DFT results

According to r2SCAN meta-GGA, ZnGe(NH<sub>3</sub>)<sub>2</sub>(NH)S<sub>2</sub> (10-11) (R3) (remark: may be polar) has a specific surface energy of 0.2 J m⁻². According to r2SCAN+U+rVV10, BiNi<sub>3</sub>O<sub>6</sub> (Pbcm) has a heat of formation of -1.0 eV atom⁻¹. At the r2SCAN+rVV10 level, Al2NbVTe6 (P1) shows a magnetic moment of 0.0 Bohr magnetons per atom. According to r2SCAN meta-GGA, K<sub>5</sub>SiN<sub>3</sub> (P-1) has a heat of formation of -0.4 eV atom⁻¹. According to r2SCAN+rVV10, CsRb<sub>2</sub>TlAt<sub>4</sub> (R-3m) has a magnetic moment of 0.0 Bohr magnetons per atom. At the r2SCAN meta-GGA level, Ti<sub>3</sub>V<sub>2</sub>MoB<sub>12</sub> (P6/mmm) shows a heat of formation of -0.9 eV atom⁻¹. At the r2SCAN+rVV10 level, Pt<sub>2</sub>Se (Pm) shows a mass density of 14.30 g/cm^3, an energy relative to competing phases of 78 meV/atom, a cohesive energy of 5.18 eV atom⁻¹ and a total DOS at the Fermi energy of 0.78 per eV per atom. At the r2SCAN meta-GGA level, Cu3IrO5 (P2/m) shows a heat of formation of -0.8 eV atom⁻¹. According to r2SCAN+rVV10, chalcopyrite CuGaSe<sub>2</sub> (I-42d) has a mass density of 5.62 g/cm^3, an energy relative to competing phases of -39 meV/atom and a cohesive energy of 3.70 eV atom⁻¹. As measured, it has a density of 5.56 g/cm³ (chalcopyrite) and a cohesive energy of 3.456 eV per atom (heat of atomization). At the r2SCAN meta-GGA level, the (01-16) surface of Fe6CoRhPt (P-3m1) shows a specific surface energy of 2.3 J m⁻². At the r2SCAN+rVV10 level, Zn<sub>3</sub>AlAs<sub>3</sub> (C2/m) shows a magnetic moment of 0.0 Bohr magnetons per atom. At the the RPA on two polymorphs level, MgSiO<sub>3</sub> post-perovskite shows a RPA correction to the energy relative to the starting structure of 0.0 meV/atom and a RPA energy relative to the starting structure of 0.0 meV/atom. According to r2SCAN meta-GGA, ZnAl<sub>2</sub>S<sub>4</sub> (Cc) has a magnetic moment of 0.0 Bohr magnetons per atom. At the r2SCAN meta-GGA level, Ca3TiO5 (P63/mmc) shows a mass density of 3.48 g/cm^3, an energy relative to competing phases of 146 meV/atom and a cohesive energy of 6.00 eV atom⁻¹. At the r2SCAN+U+rVV10 level, CuFeGaRhO<sub>5</sub> (P3m1) shows a spin-spiral stabilization energy relative to the most stable collinear configuration of 19.7 meV per magnetic atom, a spin-spiral rotation angle per unit length of 781 ° per nm, a pitch length of the magnetic spiral of 5 Å and a canting angle from collinear alignment of the spin spiral's closest spins that rotate relative to each other of 60 °. According to G₀W₀@r2SCAN, Zr<sub>7</sub>O<sub>8</sub>N<sub>4</sub> (P1) has a min. E<sub>g</sub>^dir (G0W0, r2SCAN start) of 4.42 eV and a G₀W₀/r²SCAN gap difference E<sub>g</sub>(direct) − E<sub>g</sub>(fundamental) of 0.08 eV. At the r2SCAN+U+rVV10 level, alpha-NaFeO<sub>2</sub> (R-3m) shows a mass density of 4.38 g/cm^3 and an energy relative to competing phases of -72 meV/atom. Experimentally, NaFeO2 (phase not stated) has a density of 4.05 g/cm³. At the r2SCAN meta-GGA level, CaMgCo<sub>2</sub>Cu<sub>2</sub> (Imm2) shows a highest magnetic moment on any atom of 1.66 μ_B, a spontaneous magnetization of 0.00 T, a Fermi-level spin polarization magnitude of 0.00 % and an energy of the lowest non-ferromagnetic order relative to the ferromagnetic state of -34 meV per magnetic atom. According to r2SCAN meta-GGA, Ti3Ta2N4 (P-3m1) has a heat of formation of -1.6 eV atom⁻¹. According to r2SCAN+U, PbLa<sub>2</sub>ThW<sub>4</sub>O<sub>14</sub> (C2/m) has a heat of formation of -2.7 eV atom⁻¹. At the r2SCAN meta-GGA level, the (10-1) surface of NbPO5 (C2/c) shows an ionization energy of 8.6 eV. According to r2SCAN meta-GGA, InTaF<sub>6</sub> (R-3) has a calculated smallest direct band-gap energy E<sub>g</sub>,dir of 4.11 eV. According to HSE06 hybrid DFT, Cr<sub>2</sub>SiO<sub>4</sub> (Fddd) has an average volume per atom of 11 Å^3/atom. When it is measured, the volume is 10.89 Å³/atom (diffraction). At the r2SCAN+U level, Bi2V2O7 (Cc) shows a highest magnetic moment on any atom of 0.82 μ_B, a spontaneous magnetization of 0.17 T and an energy of the lowest non-ferromagnetic order relative to the ferromagnetic state of 4 meV per magnetic atom. According to HSE06 hybrid DFT, Ti<sub>2</sub>TcO<sub>6</sub> (Imm2) has a calculated smallest direct band-gap energy E<sub>g</sub>,dir of 2.26 eV. According to r2SCAN meta-GGA, SrAuSF (Cmme) has a magnetic moment of 0.0 Bohr magnetons per atom. At the DFT (PBEsol) level, AcFeNi2 (R-3m) shows a shear modulus of 39 GPa and a Young's modulus of elasticity of 102 GPa. At the r2SCAN+rVV10 level, ScC3Bi4 (P4/mmm) shows a magnetic moment of 0.0 Bohr magnetons per atom. According to r2SCAN+rVV10, AuAl<sub>2</sub>TiS<sub>5</sub> (Pc) has a magnetic moment of 0.0 Bohr magnetons per atom. At the HSE06 hybrid DFT level, FeGaAlRhO<sub>6</sub> (P3m1) shows an average volume per atom of 10 Å^3/atom. At the r2SCAN meta-GGA level, CaNi<sub>5</sub>N<sub>4</sub> (P4/m) shows a magnetic moment of 0.0 Bohr magnetons per atom. At the r2SCAN meta-GGA level, YZrIrO<sub>6</sub> (Pca2<sub>1</sub>) shows a mass density of 7.04 g/cm^3, an energy relative to competing phases of 45 meV/atom and a cohesive energy of 6.40 eV atom⁻¹.